Computed values

Calculations on K6TaNbS16 in C2 with MACE-MPA-0 (machine-learned potential) yield a volume of 26.8 Å^3/atom. Experiment gives Mo1 O3 (Pnma) a volume of 12.69 Å³/atom (diffraction). Calculations on Mo1 O3 in Ama2 with SevenNet-0+D3(BJ) (machine-learned potential) yield a volume of 15.6 Å^3/atom. With r2SCAN, we obtain for Ge1 Ni3 Pt1 Si3 in Pm ([100] axis strained uniaxially by -1%) a volume of 13.0 Å^3/atom. With PBE, we obtain for Fe4 Mn1 Nb1 in P-6m2 a volume of 12.7 Å^3/atom. Calculations on Co1 Cu2 Ni1 in P3m1 with LDA yield a volume of 10.4 Å^3/atom. When ZnS (F-43m) is measured, the volume is 19.09 Å³/atom (diffraction). Calculations on sphalerite (ZnS) with PBEsol yield a volume of 19.2 Å^3/atom. With MACE-MPA-0 (machine-learned potential), we obtain for Fe2 K1 Sb2 in I4/mmm a volume of 22.8 Å^3/atom. With MACE-MPA-0 (machine-learned potential), we obtain for MnCo4Ni3 in P-4m2 (+1% uniaxial strain along [001]) a volume of 11.2 Å^3/atom. With WC, we obtain for Cl6 Cu1 K1 W1 in F-43m a volume of 23.1 Å^3/atom. Calculations on Mo3VS5Se3 in P3m1 with PBE+D3(BJ) yield a volume of 18.0 Å^3/atom. With PBEsol, we obtain for Cu4 Nb2 Ta1 Ti1 in P4mm (pressure: 16 GPa) a volume of 13.3 Å^3/atom. With SevenNet-l3i5 (machine-learned potential), we obtain for Al1 Bi1 O6 Sn2 in Fm-3m a volume of 13.1 Å^3/atom. Calculations on Cs1 O6 Se2 in Fd-3m with PBE yield a volume of 13.7 Å^3/atom. Calculations on Ag2 Br6 Se1 in Fm-3m with PBEsol yield a volume of 26.9 Å^3/atom. Calculations on RhCo2Ni2C2 in Pbam with PBE yield a volume of 10.3 Å^3/atom. Calculations on TaNbW2 in P2/m with SevenNet-0 (machine-learned potential) yield a volume of 17.1 Å^3/atom.